DFT results

Task: estimate the PET-OMAD-S (machine-learned potential) result for Hg2Y3 in P4/mmm (at 6 GPa).
Answer: average volume per atom 23.8 Å3/atom

Task: estimate the r2SCAN+D3(BJ)-ATM result for CaAuBi in No. 194 (at 2 GPa).
Answer: average volume per atom 25.7 Å3/atom
In the lab, CaAuBi (F-43m) at ambient pressure shows a volume of 26.80 Å³/atom (diffraction).

Q: What does SCAN give for CsBrF2 in No. 166 (remark: doubtful: it relaxed to a cell whose proportions differ from the given one's by over 8%)?
A: The average volume per atom is 29.7 Å3/atom.

Q: What does HSE06 give for MgHgZn2TeSe3 in No. 8 (under biaxial strain of -3% in the (001) plane)?
A: The average volume per atom is 26.1 Å3/atom.

Q: What does MACE-MPA-0 (machine-learned potential) give for CrRuFe2P4 in No. 6?
A: The average volume per atom is 11.9 Å3/atom.

Task: estimate the PET-OMat-S (machine-learned potential) result for AgMg5 in No. 140.
Answer: average volume per atom 22.8 Å3/atom

Task: estimate the r2SCAN+D3(BJ) result for C10H8N6 in No. 4 (at 0.5 GPa).
Answer: average volume per atom 9.8 Å3/atom
Experimentally, C10H8N6 (P21) at ambient pressure has a volume of 9.85 Å³/atom (296 K, diffraction).

Task: estimate the PBEsol result for In4N2AsSb in No. 115 ([100] axis strained uniaxially by +1%).
Answer: average volume per atom 22.5 Å3/atom

Task: estimate the MACE-MPA-0 (machine-learned potential) result for TiGe3 in No. 63.
Answer: average volume per atom 16.8 Å3/atom

Task: estimate the MACE-MPA-0+D3(BJ) (machine-learned potential) result for Mg2Hg3ZnS6 in No. 156 (at 2 GPa).
Answer: average volume per atom 22.9 Å3/atom

Q: What does SevenNet-0 (machine-learned potential) give for SrIrFe in No. 74?
A: The average volume per atom is 18.8 Å3/atom.

Q: What does r2SCAN give for PbLa3Te4 in No. 65?
A: The average volume per atom is 34.6 Å3/atom.

Q: What does PET-OMAD-S+D3(BJ) (machine-learned potential) give for C24H28N2O4 in No. 15 (at 1 GPa)?
A: The average volume per atom is 8.1 Å3/atom.
Experiment gives C24H28N2O4 (C2/c) at ambient pressure a volume of 9.47 Å³/atom (173 K, diffraction).

Task: estimate the PET-OMat-S (machine-learned potential) result for Ni5Au3In4 in P3m1.
Answer: average volume per atom 16.1 Å3/atom

Q: What does HSE06 give for VCr2AlB4 in No. 47?
A: The average volume per atom is 8.6 Å3/atom.

Task: estimate the rev-vdW-DF2 result for Sn2In2Te5 in No. 164 (remark: doubtful: two programs disagree under rev-vdW-DF2).
Answer: average volume per atom 31.7 Å3/atom

Q: What does rev-vdW-DF2 give for InGa2Sb3As6 in No. 156?
A: The average volume per atom is 29.2 Å3/atom.

Q: What does PBEsol give for VCrFe4 in No. 216 (remark: doubtful)?
A: The average volume per atom is 11.2 Å3/atom.

Q: What does PBEsol give for SrSc2O4 in Ama2?
A: The average volume per atom is 16.7 Å3/atom.

Q: What does PET-OMat-S+D3(BJ) (machine-learned potential) give for Nb2Os3Sn2 in No. 160 ([0001] axis strained uniaxially by -1%)?
A: The average volume per atom is 17.7 Å3/atom.

Task: estimate the PET-OMat-S (machine-learned potential) result for SrPd5Ge2 in Immm.
Answer: average volume per atom 18.4 Å3/atom

Q: What does PET-MAD-S 1.6+D3(BJ) (machine-learned potential) give for C22H4F8O2 in No. 2 (at 2 GPa)?
A: The average volume per atom is 9.6 Å3/atom.
Measurements on C22H4F8O2 (P-1) at ambient pressure find a volume of 11.08 Å³/atom (296 K, diffraction).

Q: What does r2SCAN+D3(BJ) give for bismuthinite (bismuth sulphide)?
A: The average volume per atom is 25.0 Å3/atom.
Experimentally, it has a volume of 25.36 Å³/atom (diffraction).

Q: What does PBEsol give for TaNbCo2Ag4 in No. 115?
A: The average volume per atom is 14.9 Å3/atom.